Computed values

## (110)-oriented chalcopyrite CuGaSe<sub>2</sub> surface, t<sub>film</sub> = 4.0 Å
DFT (PBEsol) results
ionization potential: 5.61 eV

## (110)-oriented cubic Fe<sub>3</sub>Si surface [Fm-3m, cubic], t<sub>film</sub> = 7.8 Å
PET-OMat-S (machine-learned potential) results
E<sub>surf</sub>: 2.17 J m-2

## NiRu3Al4 [Im-3m], Pt substituting for Ni, 1 in 4
DFT (PBEsol) results
substitution energy: -0.97 eV

## monoclinic CoPdPtNi [Pm, monoclinic]
PET-OMat-S (machine-learned potential) results
volume: 13.3 Å^3/atom

## monoclinic ordered Pt<sub>2</sub>Ge<sub>0.5</sub>Si<sub>0.5</sub> [C2/m, monoclinic], antimony replacing silicon, substitution level 1/4
DFT (PBE) results
substitution energy: 1.74 eV

## orthorhombic ordered Zn<sub>0.25</sub>Cd<sub>0.75</sub>Te<sub>0.5</sub>Se<sub>0.5</sub> [Cmm2, orthorhombic]
WC results
remark: doubtful: it includes the strain energy of another functional's geometry
heat of formation: -0.46 eV atom⁻¹

## (10-10)-oriented α-Ti surface [P6<sub>3</sub>/mmc, hexagonal], t<sub>film</sub> = 15.1 Å
DFT (PBEsol) results
vacuum work function: 3.97 eV
expt.: Ti (P63/mmc): work function = 4.33 eV

## monoclinic BiSbSeTe<sub>2</sub> [P2/m, monoclinic], nanosheet, number of layers: 2
DFT (r2SCAN) results
hole effective mass m<sub>h</sub>* harmonically averaged over directions: 0.566 mₑ

## lautite (CuAsS), (001) face, t<sub>film</sub> = 8.2 Å
DFT (PBE) results
vacuum work function: 4.89 eV

## WSiC2 [R3m], (11-20) surface, 9.3 Å film
WC results
electronic DOS in a window of about ±0.2 eV centered on the Fermi energy: 0.401 states/eV per atom

## tetragonal NiPtMn<sub>2</sub> [I4/mmm, tetragonal]
WC results
remark: not the ground state
electronic DOS in a window of about ±0.4 eV centered on the Fermi energy: 0.637 states/eV per atom
degree of spin polarisation around E<sub>F</sub>: -16.19 %
maximum local spin moment: 3.645 μ_B

## (010)-oriented monoclinic MgIn<sub>2</sub> surface [C2/m, monoclinic], t<sub>film</sub> = 6.5 Å
DFT (PBEsol) results
electronic DOS in a window of about ±0.2 eV centered on the Fermi energy: 0.564 states/eV per atom